Computed values

## AlSc2N3 (Immm), at p = 10 GPa
r²SCAN results
computed direct gap Eg,dir: 1.959 eV

## Ga2CdGeO6 (P-3m1)
rVV10 results
elastic stiffness c44: 30.08 GPa
Hill-averaged Poisson ratio: 0.309

## In3GaAl2N6 (P3m1)
MACE-MPA-0 (machine-learned potential) results
lowest ω_opt(Γ) (< 0 if imaginary): 52.84 cm-1

## Ga2NiRhLa (I-4m2)
PBEsol results
density of states within about 0.2 eV of the Fermi energy: 0.666 states/eV per atom
Voigt–Reuss–Hill shear modulus: 41.58 GPa
Young's modulus E in the Hill approximation: 110.8 GPa
elastic stiffness c11: 150.3 GPa
elastic stiffness c12: 95.65 GPa
elastic stiffness c13: 89.63 GPa

## Al2YSc2N5 (R3m), (0001) biaxial strain, ε = +1.5%
r²SCAN results
lowest ω_opt(Γ) (< 0 if imaginary): 111.3 cm-1

## Pb3SeTe2 (Immm)
PBEsol results
lowest ω_opt(Γ) (< 0 if imaginary): -29.89 cm-1

## K2TeBr4I2 (I4/mmm)
LDA results
mean clamped-ion dielectric constant: 4.655
long-wavelength refractive index n∞ averaged over polarisation directions: 2.158

## TiCsFrCl6 (F-43m)
PBEsol results
Voigt–Reuss–Hill shear modulus: 5.82 GPa
Young's modulus E in the Hill approximation: 14.94 GPa
highest zone-center phonon frequency of the computed cell: 325.5 cm-1
mixing enthalpy with respect to Fm-3m Fr2TiCl6 and Fm-3m Cs2TiCl6: 0.549 meV per atom
Hill-averaged Poisson ratio: 0.284
polycrystalline longitudinal elastic wave velocity vl: 2.256 km/s

## Sn2Ge2STe3 (R3m)
HSE06 results
computed direct gap Eg,dir: 0.823 eV

## KNbO3 (P4mm), -4.5% uniaxial strain along [001]
PET-MAD-S 1.6 (machine-learned potential) results
average volume per atom: 13 Å³ per atom
experimental value: unstrained KNbO3 (P4mm): volume = 12.98 Å³/atom (diffraction)

## Ag2CoAl3 (P4/mmm), on the lattice of Ir2CoAl3
PBEsol results
computed bandgap energy: 0.0 eV

## RbK2TeH (P4/mmm)
r²SCAN results
average volume per atom: 32 Å³ per atom

## KRb3Po2 (P-4m2)
PBEsol results
εs: 6

## SrNiZnAl2 (I4mm)
PBEsol results
lattice constant a: 4.162 angstrom
c-axis length: 10.86 angstrom
ρ: 4.690 g/cc
average nearest-neighbor distance: 2.579 angstrom

## WSnS2Se2 (P-6m2)
BEEF-vdW results
remark: doubtful: it relaxed to a cell whose proportions differ from the given one's by over 8%
density of states within about 0.2 eV of the Fermi energy: 0.322 states/eV per atom

## Ru2VMg (P4/mmm)
rSCAN results
computed bandgap energy: 0.0 eV

## Al5C3N (P63mc)
HSE06 results
computed bandgap energy: 1.7 eV
experimental value: Al5C3N (alloy, P63/mmc): band gap = 2.2 eV

## Sn2CdSe2Te (P3m1), (0001) biaxial strain, ε = -1.5%
rev-vdW-DF2 results
density of states within about 0.2 eV of the Fermi energy: 0.059 states/eV per atom

## Sn4Si3C (P3m1), (0001) biaxial strain, ε = +0.75%
PBEsol results
average volume per atom: 24 Å³ per atom

## Al3NiRu2 (Cmmm)
rSCAN results
density of states within about 0.2 eV of the Fermi energy: 0.232 states/eV per atom

## PdK2H6 (Fm-3m)
HSE06 results
computed bandgap energy: 4.4 eV

## AgIr2Sc3 (Cmmm), same cell size and shape as Sc3Ir2Cu
HSE06 results
density of states within about 0.2 eV of the Fermi energy: 0.403 states/eV per atom

## NbWVC3 (Cm)
WC results
remark: doubtful: it includes the strain energy of another functional's geometry
formation energy: -0.2 eV atom⁻¹

## Ga4Sn3GeSe4 (Cm)
HSE06+D3(BJ) results
remark: doubtful: it includes the strain energy of another functional's geometry
formation energy: -0.3 eV atom⁻¹